Computed values

formula; symmetry; case; functional; result; experiment
Hg3Au2Te4; I-42m, #121; -; r²SCAN+rVV10; "ρ 8.24 g cm⁻³; E_hull (compound itself excluded from the hull) 91 meV/atom; E_coh 2.24 eV per atom; D(EF) 0.00 per eV per atom"; -
CuAu3Ga2Al2Te8; P-4, #81; temperature: 900, bands: hse06, carriers: holes, doping: 19; AMSET without the carriers' screening of phonons (r²SCAN's bands fitted to HSE06's, with spin-orbit coupling); "hole mobility at 900 K (AMSET) 32 cm²/(V s); hole mobility μh at 900 K along the second-highest-mobility axis (AMSET) 31 cm²/(V s); POP share of the total hole scattering rate at 900 K (pure crystal) 94 %; 1/τ_POP (holes, pure crystal, 900 K) 92.6 per ps; hole mobility at p = 10¹⁹ cm⁻³ and 900 K (AMSET) 28 cm²/(V s); p-type conductivity at p = 10¹⁹ cm⁻³ and 900 K (AMSET) 45 S/cm"; -
YBiFe6(BO3)8; P2, #3; -; r²SCAN+U; "lowest Γ-point optical phonon frequency across both magnetic orders 48 cm-1; spin-phonon frequency shift Δω at Γ 6 cm-1"; -
Sn4SbPTe4(31-2) slab; C2/m, #12; -; r2SCAN; surface energy σ 0.18 J/m2; -
PbDyBi3Si3O13; P63; -; r2SCAN; "G-modulus 49 GPa; modulus of elasticity in tension 122 GPa"; -
Y2VO4(AsO4); I-4m2, #119; -; r2SCAN; volume per atom 13.2 Å³ per atom; -
ordered Cd0.5Zn0.5As2; Pc, #7; -; r2SCAN; volume per atom 25.3 Å³ per atom; -
BiTeI; Pmmn, #59; -; HSE06; calculated VBM–CBM gap 0.80 eV; BiTeI (trigonal polar layered, P3m1): band gap = 0.36 eV (optical spectroscopy)